Simulation summary

Compound  Space group  System  Method  Volume per atom [Å3/atom]  experimental value
D019 MoCo<sub>3</sub>  No. 194  -1% uniaxial strain parallel to [1-100]  DFT-PBEsol  11  unstrained MoCo3 (P63/mmc): volume 11.69 Å³/atom (diffraction)
orthorhombic ordered Hf<sub>0.25</sub>Ti<sub>0.75</sub>O<sub>2</sub>  No. 21  -  MACE-MPA-0 (machine-learned potential)  12  -
P2O3  R3m  -  r2SCAN+D3(BJ)  17  P2O3 (P21/m): volume 16.60 Å³/atom (diffraction)
cubic SiSe<sub>2</sub>  No. 227  -  PET-MAD-S 1.6 (machine-learned potential)  48  SiSe2 (Ibam): volume 28.28 Å³/atom (diffraction)
cubic TlCuF<sub>3</sub>  No. 221  -  MACE-MPA-0 (machine-learned potential)  14  -
monoclinic CrIBr<sub>2</sub>  No. 5  spin polarisation off  r2SCAN+rVV10  26  -
cubic ordered RbMg<sub>0.5</sub>Cd<sub>0.5</sub>F<sub>3</sub>  No. 225  (001)-plane biaxial strain: -2%  DFT-PBEsol  15  -
triclinic C<sub>10</sub>H<sub>12</sub>Br<sub>2</sub>CuN<sub>4</sub>O<sub>2</sub>  No. 2  under 4 GPa  r2SCAN+D3(BJ)-ATM  9  C10H12Br2CuN4O2 (P-1) at ambient pressure: volume 10.84 Å³/atom (123 K, diffraction)
monoclinic ordered Mg<sub>0.2</sub>Cd<sub>0.4</sub>Hg<sub>0.4</sub>Te  No. 12  under 8 GPa  SevenNet-l3i5 (machine-learned potential)  25  -
Sc5GeSeS4  C2/m  +1.2% biaxial strain in the (010) plane  DFT-r2SCAN  21  -
tetragonal SiS2  I-42d  at 6 GPa  DFT-PBEsol  18  SiS2 (I-42d) at ambient pressure: volume 21.34 Å³/atom (diffraction)
tetragonal Ca<sub>4</sub>Ti<sub>3</sub>O<sub>10</sub>  No. 139  -  MACE-MPA-0 (machine-learned potential)  12  -
monoclinic BaSnSb<sub>2</sub>O<sub>8</sub>  No. 12  -  DFT-PBEsol  16  -
orthorhombic PbS  No. 38  -  DFT-PBEsol  29  PbS (Fm-3m): volume 25.98 Å³/atom (200 K, diffraction)
monoclinic TiVN<sub>2</sub>  No. 12  -  DFT-r2SCAN  9  -
monoclinic K<sub>2</sub>SrCd<sub>2</sub>Te<sub>4</sub>  No. 12  -  DFT-PBEsol  35  -